Computed values

Q: What does PBEsol give for Hf₂N₂Te (space group Immm, No. 71)?
A: The compression modulus is 125 GPa.

Q: What does MACE-MPA-0 (machine-learned potential) give for La₃YSb₄ (space group Cmmm, No. 65)?
A: The compression modulus is 51 GPa.

Task: estimate the PBEsol result for HfGeSe (space group P4/nmm).
Answer: compression modulus 123 GPa

Q: What does PBEsol give for YHfPt4Al2 (space group P-6m2)?
A: The compression modulus is 164 GPa.

Q: What does PBEsol give for Tl₂BaCd₂O₄ (space group C2/m, No. 12)?
A: The compression modulus is 36 GPa.

Q: What does PBEsol give for SrAu₄ZnIn (space group I-4m2, No. 119)?
A: The compression modulus is 97 GPa.

Measurements on BaS (Fm-3m) find a bulk modulus of 55.1 GPa (high-pressure X-ray diffraction).
Q: What does PET-OMAD-S (machine-learned potential) give for BaS (space group P6₃/mmc, No. 194)?
A: The compression modulus is 42 GPa.

Q: What does PET-OMat-S (machine-learned potential) give for MgRuPtAl (space group F-43m, No. 216)?
A: The compression modulus is 161 GPa.

Q: What does PBEsol give for BaCdTe₂ (space group I-4m2, No. 119)?
A: The compression modulus is 38 GPa.

Q: What does PBEsol give for Cs₂SnCl₅I (space group I4mm, No. 107)?
A: The compression modulus is 11 GPa.

Q: What does PBEsol give for GeSn₁₀C (space group P3m1, No. 156)?
A: The compression modulus is 46 GPa.

Q: What does PET-OMat-S (machine-learned potential) give for InGaAl₄N₅As (space group Cm, No. 8)?
A: The compression modulus is 135 GPa.

Q: What does SevenNet-0 (machine-learned potential) give for Al₄TiO₈ (space group C2/m, No. 12)?
A: The compression modulus is 164 GPa.

Q: What does MACE-MPA-0 (machine-learned potential) give for CdSbP (space group C2, No. 5)?
A: The compression modulus is 30 GPa.

Task: estimate the r2SCAN result for Ag₂CuMg (space group Pmm2, No. 25).
Answer: compression modulus 90 GPa

Task: estimate the PBEsol result for Ga₂AlAsSe₂S (space group Cm, No. 8).
Answer: compression modulus 39 GPa